Measurements on InF3 (R-3c) find a formation enthalpy of -1189 kJ/mol. When InF3 [R-3c] is calculated with PBE0, the formation energy from the elements is -2.67 eV atom⁻¹.
When CuZn2InSe4 [I-42m] is calculated with r²SCAN with spin-orbit coupling, the r²SCAN valence-band split-off gap Δso is 0.160 eV, the r2SCAN spin splitting at the valence band maximum is 1 meV, the Rashba spin-orbit coupling strength at the top of the valence band in r2SCAN is 0.11 eV Å, the CBM spin splitting (r2SCAN) is 0.000 meV and the r²SCAN conduction-band-edge Rashba constant is 0.03 eV Å.
When MgMnF4 [I4_1md] is calculated with r2SCAN, the average volume per atom is 11.9 Å³/atom.
We ran r2SCAN on ScPtC [P4_2/mmc] and found that its formation energy from the elements is -0.54 eV atom⁻¹.
When GaCr3Se6 [P31m] is calculated with PBE, the maximum local magnetic moment is 2.81 Bohr magnetons, the μ_0M_s is 0.45 T, the magnitude of the spin polarisation of the Fermi-level density of states is 100 % and the lowest energy among non-FM spin configurations, referenced to FM is 1 meV per magnetic atom.
When EuRu2P2 [I4/mmm] is calculated with r2SCAN, the shear modulus G is 60.6 GPa and the Young's modulus of elasticity is 149 GPa.
We ran PBE on Zr5Si3B [P6_3/mcm] and found that its formation energy from the elements is -0.84 eV atom⁻¹.
We ran PBE on Cu2MoSe4 [I-42m] and found that its magnetization M is 0.00 Bohr magnetons per atom.
When CsKS [P4/nmm] is calculated with G0W0 with the Bethe-Salpeter equation (from r²SCAN), the computed optical energy gap from BSE on top of G0W0 is 3.77 eV, the G0W0-BSE energy of the first direct exciton is 3.77 eV and the computed exciton binding energy Eb accounted for in the optical band gap is 0.42 eV.
We ran r²SCAN+rVV10 on Cs2PtH2 [I4/mmm] and found that its formation energy from the elements is -0.39 eV atom⁻¹.
We ran r2SCAN on CaGa2 [Imma] and found that its shear modulus G is 37 GPa and its Young's modulus of elasticity is 91 GPa.
We ran vdW-DF-cx on TiAs2S5 [C2/m] (no spin) and found that its volumetric mass density is 3.61 g/cm^3 and its density of states at the Fermi energy is 0.048 per eV per atom.
We ran r2SCAN on YbNiH6 [R-3m] (remark: the magnetic order is undecided) and found that its magnetization M is 0.01 Bohr magnetons per atom.
When Lu6VSb2 [P-62m] is calculated with r2SCAN, the computed electronic band gap is 0.00 eV.
When HoPtSb [F-43m] is calculated with r2SCAN, the average volume per atom is 23.4 Å³/atom.
As measured, AuIn2 (Fm-3m) has a volume of 22.91 Å³/atom (diffraction). We ran r2SCAN on AuIn2 [I4/mcm] and found that its average volume per atom is 22.2 Å³/atom.